Computed values

formula & symmetry & case & method & remark & result & measured \\
\hline
Y$_2$AgGaO$_5$ & P31m & - & r²SCAN & - & splitting between the lowest and next conduction bands at the conduction band minimum 1.25 eV; closest approach in energy of the top valence band to the next lower band around the VBM 0.00 eV; smallest principal effective mass of holes 2.37 mₑ; splitting between the spin-up and spin-down valence band maxima 0.00 eV; vertical energy spacing from the valence band edge to the next band below 0.00 eV & - \\
Ag$_3$Al$_5$S$_9$(100) slab & P1 & - & r2SCAN+rVV10 & - & surface formation energy 0.41 J/m2 & - \\
RbPb$_2$Br$_5$ & I4/mcm & - & the study of doping limits (r2SCAN+rVV10, against HSE06's band edges) & - & p-type Fermi level limit above E$_v$ 0.38 eV; E$_C$ − E$_F$ at the n-type doping limit 0.88 eV & - \\
ordered Cs$_{0.5}$K$_{0.5}$Si & C2/c & - & HSE06 & - & calculated bandgap energy 1.80 eV & - \\
ordered TiSe$_{1.5}$S$_{0.5}$(01$\bar{1}$2) slab & R$\bar{3}$m & - & r²SCAN & on the TiSeS side of (01−12), O next to Ti, H to S and Ti & H$_2$O dissociation barrier relative to the adsorbed molecule at the r2SCAN level 0.74 eV; transition-state (TS) energy for H$_2$O splitting at the r2SCAN level -0.01 eV & - \\
Ba$_2$SrLaRu$_2$Nb$_2$O$_{12}$(101) slab & P4$_2$/nnm & - & r²SCAN & - & surface formation energy 1.33 J/m2 & - \\
Tl$_4$RhRu$_3$O$_{14}$ & Pmma & - & r²SCAN & the magnetic order is undecided & magnetic moment per atom 0.00 μ_B/atom & - \\
BaCu8In7O15F & Cm & - & HSE06 & - & volume per atom 14.5 Å³ per atom & - \\
Hf3TaWSi3N & P-31m & - & PBEsol & - & density ρ 12.44 g cm⁻³; energy above the convex hull of competing phases -22 meV/atom; DOS at E$_F$ 0.55 per eV per atom & - \\
Ac$_2$Te$_2$O$_7$ & Fd$\bar{3}$m & - & r²SCAN & - & formation energy from the elements -2.19 eV atom⁻¹ & - \\
CdCl$_2$ & R$\bar{3}$m & - & r2SCAN0 & - & calculated bandgap energy 6.18 eV & band gap = 6.4 eV (single crystal, near-normal-incidence reflectance) \\
GdAg24AlRh6F48 & P1 & - & r²SCAN & - & density ρ 6.49 g cm⁻³; energy above the convex hull of competing phases 15 meV/atom; cohesive energy E$_c$ 3.56 eV atom⁻¹ & - \\
ordered Ga$_{0.5}$Al$_{0.5}$Te & P$\bar{6}$m2 & - & optB86b-vdW & - & density ρ 4.73 g cm⁻³ & - \\
Sc$_2$Ti$_2$O$_7$(210) slab & Fd$\bar{3}$m & - & r²SCAN & perhaps lowered by a distortion & surface formation energy 1.18 J/m2 & - \\
Ca$_9$W$_2$O$_9$ & P4/nmm & - & r²SCAN & - & formation energy from the elements -2.81 eV atom⁻¹ & - \\
Na2TlVO4 & I-42m & (101) surface & r²SCAN & - & VBM depth below vacuum 5.47 eV & - \\
Sr$_{32}$Ge$_8$N$_{31}$Cl(1$\bar{1}$1) slab & P1 & - & r²SCAN & perhaps lowered by a distortion & surface formation energy 0.62 J/m2 & - \\
GaO & Imm2 & - & r²SCAN & - & formation energy from the elements -1.73 eV atom⁻¹ & - \\
Hf6CN5 & C2/m & - & r²SCAN & - & formation energy from the elements -1.79 eV atom⁻¹ & - \\
Sr$_4$Ni$_3$O$_{10}$ & P2$_1$/c & - & r²SCAN & - & density ρ 5.48 g cm⁻³; energy above the convex hull of competing phases 23 meV/atom; cohesive energy E$_c$ 4.96 eV atom⁻¹ & - \\
MnFeCo(111) slab & P2$_1$/m & - & r²SCAN & - & surface formation energy 2.08 J/m2 & - \\
Li3Cu2Al5S10 & I-42d & - & r²SCAN & - & magnetic moment per atom 0.00 μ_B/atom & - \\
Eu3Ni7B2 & R-3m & - & r²SCAN & - & largest site-resolved magnetic moment 6.78 μ_B; volume magnetization μ$_{0M}$ 1.48 T; Fermi-level spin polarization magnitude 50 %; energy gain of the FM state over the most stable alternative spin configuration 8 meV per magnetic atom & - \\
Mg2RhCuSb2 & I-42d & (211) surface & r2SCAN+rVV10 & - & surface formation energy 1.26 J/m2 & - \\